- Sc₂Ni₁₂P₇ (No. 174), compare: mixture: DFT (LDA) V_LDA 11.26 A^3/atom, LDA formation energy -0.885 eV per atom; vs experiment: volume 12.03 Å³/atom (diffraction)
- orthorhombic tungsten hemicarbide, compare: mixture: DFT (LDA) V_LDA 12.10 A^3/atom, LDA formation energy -0.105 eV per atom; vs experiment: W2C (phase not stated): formation enthalpy -26 kJ/mol (298 K)